First-principles data

MEAM (force field) run on Cr3Fe4 in C2/m finished: mean atomic volume = 12 A^3/atom
DFT (LDA) run on AlN in Fm-3m finished: mean atomic volume = 8 A^3/atom; vs experimental value: AlN (P63mc): volume = 10.43 Å³/atom (diffraction)
SevenNet-0 (machine-learned potential) run on ScZnAlO4 in R3m finished: mean atomic volume = 11 A^3/atom
PET-OMat-S (machine-learned potential) run on CaNiGeH in P4/nmm finished: mean atomic volume = 15 A^3/atom; vs experimental value: volume = 15.56 Å³/atom (diffraction)